First-principles data

* trigonal NbTiCo10 (space group P312), at p = 1.5 GPa: GGA-PBEsol average volume per atom 11.0 Å³/atom
* SnGeSe2 (space group P4/mmm): SevenNet-l3i5 (machine-learned potential) average volume per atom 25.5 Å³/atom
* trigonal AgGaP2Se6 (space group P-31c), (0001) plane strained biaxially by -1%: rev-vdW-DF2 average volume per atom 23.3 Å³/atom; vs measured: unstrained AgGaP2Se6 (P-31c): volume 23.44 Å³/atom (diffraction)
* C9H9ClN2O2 (space group P-1), +2.4% biaxial strain in the (001) plane: rVV10 average volume per atom 9.9 Å³/atom; vs measured: unstrained C9H9ClN2O2 (P-1): volume 10.20 Å³/atom (298 K, diffraction)
* chalcopyrite CuBSe2 (space group I-42d), at p = 6 GPa: HSE06 hybrid DFT average volume per atom 16.0 Å³/atom
* cubic TiTaRe4 (space group F-43m): r2SCAN meta-GGA average volume per atom 16.2 Å³/atom
* hexagonal YNi4B (space group P6/mmm), at p = 2.5 GPa: GGA-PBEsol average volume per atom 11.8 Å³/atom
* Ga5Al2P4Sb3 (space group R3m): PET-OMAD-S (machine-learned potential) average volume per atom 23.7 Å³/atom
* cubic PdTe (space group Fm-3m), (001) plane strained biaxially by +0.5%: optB88-vdW average volume per atom 22.9 Å³/atom; vs measured: unstrained PdTe (P63/mmc): volume 21.17 Å³/atom (diffraction)
* BaCu2Ga2 (space group P4/nmm): HSE12 average volume per atom 21.8 Å³/atom
* SeS (space group P1): PET-MAD-S 1.6+D3(BJ) (machine-learned potential) (remark: doubtful: it relaxed to a cell whose proportions differ from the given one's by over 8%) average volume per atom 26.8 Å³/atom
* hexagonal MnNi6Zn (space group P-6m2): GGA-PBEsol average volume per atom 10.9 Å³/atom
* orthorhombic PuGa (space group Cmmm): MACE-MPA-0 (machine-learned potential) average volume per atom 21.6 Å³/atom
* antiperovskite Co4N, at p = 16 GPa: vdW-DF2 average volume per atom 10.3 Å³/atom
* orthorhombic Cu2SnTe3 (space group Imm2), at p = 2 GPa: HSE12s average volume per atom 28.1 Å³/atom
* CuLuTe2 (space group R-3m): PET-OMAD-S+D3(BJ) (machine-learned potential) (remark: doubtful: it relaxed to a cell whose proportions differ from the given one's by over 8%) average volume per atom 23.2 Å³/atom